First-principles data

Crystal; Symmetry; Case; Theory; Remark; Result; lab value
trigonal MgCd₅S₂Te₄; P3m1; P = 6 GPa; revM06; -; volume 28 Å³/atom; -
monoclinic Cd₂Br₅Cl; C2; -; HSE06; doubtful: it includes the strain energy of another functional's geometry; ΔH_mix relative to CdBr₃ (C2) and CdCl₃ (C2) -16.82 meV/atom; -
monoclinic InAlGa₂TeSe₃; Cm; -; PET-MAD-S 1.6+D3(BJ) (machine-learned potential); without LO-TO splitting; top zone-centre optical mode 377 cm⁻¹; -
cubic HfZr₃N₄; Pm-3m; -; r²SCAN+D3(BJ); -; E_f -2.0 eV per atom; -
hexagonal Zr₄B₂SnGe; P-6m2; using the Nb₄B₂SnGe cell parameters; HSEsol; -; DOS within ~0.2 eV of EF 0.272 states/eV per atom; -
Nb2MoRu; Fm-3m; -; r2SCAN; -; electrical resistivity at 300 K 11 uOhm cm; -
trigonal NaLi₂AcP₂; P-3m1; (0001)-plane biaxial strain: -1.5%; MACE-MPA-0 (machine-learned potential); -; "strain energy per atom 3.193 meV/atom; average in-plane normal stress (+ tensile, − compressive) -1.673 GPa"; -
monoclinic Cu₂CdGeSeTe₃; Cm; (001)-plane biaxial strain: -1.5%; r2SCAN; -; "strain energy per atom 2.511 meV/atom; average in-plane normal stress (+ tensile, − compressive) -1.002 GPa"; -
monoclinic Au₄AgIn; C2/m; uniaxially strained by -0.8% along [001]; r2SCAN; -; volume 18 Å³/atom; -
hexagonal BN; -; P63/mmc starting geometry; GW (G0W0@PBE); -; calculated minimum direct band gap 6.098 eV; BN (hexagonal (layered), P63/mmc): smallest direct gap 6.42 eV (film, 300 K, photocurrent excitation spectroscopy)
HfWMo2S8; C2; -; rVV10; -; lowest Γ-point phonon frequency excluding acoustic modes (imaginary reported as negative) 96.93 cm⁻¹; -
cubic Sr₄Cd; Pm-3m; -; r2SCAN; -; "calculated density 2.863 g/cc; average distance from each atom to its closest neighbor 3.493 angstrom; a-axis lattice constant 6.451 angstrom; ⟨dNN⟩ (Cd site, 6-fold coordination) 3.226 angstrom"; -